First-principles data

Within DFT-r2SCAN, BaAg2ZrTe4 (space group Cmm2, #35) is found to have a K_0 of 21 GPa.
Within PET-OMat-S (machine-learned potential), TaNbP2 (space group P4/mmm, #123) is found to have a K_0 of 176 GPa.
W3Ag (space group R-3m, #166) was studied in EAM (force field), where its K_0 equals 260 GPa.
HgZnS2 (space group P3m1) was studied in PET-OMat-S (machine-learned potential), where its K_0 equals 57 GPa.
Within SevenNet-0 (machine-learned potential), In3GaP4 (space group P-43m) (on the lattice of In3GaAs4) is found to have a K_0 of 33 GPa.
WTeO6 (space group P4/mmm, #123) was studied in DFT-PBEsol, where its K_0 equals 220 GPa.
FeNi5 (space group P-3m1) was studied in PET-OMat-S (machine-learned potential), where its K_0 equals 175 GPa.
Within PET-OMat-S (machine-learned potential), Sr2FeCuO6 (space group Fm-3m, #225) is found to have a K_0 of 120 GPa.
Within DFT-PBE, CdSc2O4 (space group Fd-3m, #227) is found to have a K_0 of 140 GPa.
SiC (space group P-6m2) was studied in non-SCC DFTB (tight binding) (remark: doubtful: the cell is unstable against strain in DFT), where its K_0 equals 480 GPa. Experimentally, SiC (3C, F-43m) has a bulk modulus of 227 GPa (Raman).
Within GFN1-xTB (tight binding), In4P3Sb (space group P3m1, #156) (on the lattice of In4As3Sb) is found to have a K_0 of 48 GPa.
Sr2RuHfO6 (space group P4/mmm) was studied in MACE-MPA-0 (machine-learned potential), where its K_0 equals 163 GPa.
Ga3As2Sb (space group I-4m2) was studied in PBE+D3, where its K_0 equals 58 GPa.
ScAlO3 (space group R3c, #161) was studied in MACE-MPA-0 (machine-learned potential), where its K_0 equals 180 GPa. Experiment gives ScAlO3 (Pnma) a bulk modulus of 218 GPa (isothermal equation of state from diffraction to 5.2 GPa).
Sn (space group Fd-3m, #227) (at 8 GPa) was studied in GFN1-xTB (tight binding), where its K_0 equals 92 GPa. In the lab, Sn (α (diamond cubic), Fd-3m) at ambient pressure shows a bulk modulus of 42.6 GPa.
MoW3Si8 (space group C2/m, #12) was studied in MACE-MPA-0 (machine-learned potential), where its K_0 equals 295 GPa.
Within MACE-MPA-0+D3(BJ) (machine-learned potential), SrCaHf2O6 (space group Cmmm, #65) is found to have a K_0 of 164 GPa.
wurtzite GaN (space group P63mc, #186) was studied in PET-MAD-S 1.6 (machine-learned potential), where its K_0 equals 189 GPa. When GaN (P63mc) is measured, the bulk modulus is 210 GPa (wurtzite, Brillouin scattering).
Within MACE-MPA-0 (machine-learned potential), Sc2NbSbO8 (space group Cm, #8) is found to have a K_0 of 146 GPa.
Within PET-OMAD-S (machine-learned potential), Ta3Al (space group Pm-3n, #223) is found to have a K_0 of 168 GPa.
1T-PdSe2 (space group P-3m1) was studied in rVV10, where its K_0 equals 62 GPa.
Cr2CN (space group P4/mmm, #123) was studied in DFT-PBE, where its K_0 equals 251 GPa.
Within DFT-PBEsol, wurtzite AlAs (space group P63mc, #186) is found to have a K_0 of 72 GPa. In experiments on AlAs (F-43m), the bulk modulus is 75.3 GPa.
Within PET-MAD-S 1.6 (machine-learned potential), PtSnO2 (space group R-3m, #166) is found to have a K_0 of 139 GPa.